First-principles data

| formula | space group | measured | theory | remark | formation energy per atom [eV/atom] |
|---|---|---|---|---|---|
| MgCdPb₂O₄ | Pm | - | r2SCAN+rVV10 | doubtful: it includes the strain energy of another functional's geometry | -1.59 |
| ordered GaSb₀.₂₅As₀.₇₅ | P4̄3m | - | DFT-PBEsol | - | -0.24 |
| Sn₂Zn₃SSe₄ | Cm | - | MACE-MPA-0 (machine-learned potential) | - | -0.41 |
| AuScZn2 | Fm-3m | - | PET-MAD-S 1.6 (machine-learned potential) | - | -0.49 |
| ordered Na₁.₅Li₁.₅Bi | P3m1 | - | PET-MAD-S 1.6 (machine-learned potential) | - | -0.53 |
| NiCu₂Al | P2/m | - | optB86b-vdW | doubtful: it includes the strain energy of another functional's geometry | -0.24 |
| beta-GaSe | - | GaSe (P-6m2): formation enthalpy = -159 kJ/mol (298 K) | DFT (LDA) | - | -0.57 |
| YNbSi₂ | Pmc2₁ | - | r2SCAN+SOC | doubtful: it includes the strain energy of another functional's geometry | -0.65 |
| FePt₂Ni | P4/mmm | - | DFT-PBE | doubtful: it includes the strain energy of another functional's geometry | -0.18 |
| ordered GeS₀.₅Se₀.₅ | R3̄m | - | rev-vdW-DF2 | - | -0.29 |
| Pb2Bi2O5 | P21/c | - | SCAN | doubtful: it includes the strain energy of another functional's geometry | -1.14 |
| Sc₃Si₂Cl | P3̄m1 | - | DFT-PBEsol | - | -0.90 |
| Sc₄Fe₂InAl | Pmmm | - | DFT-PBEsol | doubtful: it includes the strain energy of another functional's geometry | -0.34 |
| PbSrZr2O6 | Fm-3m | - | DFT-r2SCAN | - | -3.16 |
| HfWO5 | Pmc21 | - | DFT-PBEsol | doubtful: it includes the strain energy of another functional's geometry | -2.72 |
| Nb₄N | Pm3̄m | - | DFT-PBEsol | - | -0.49 |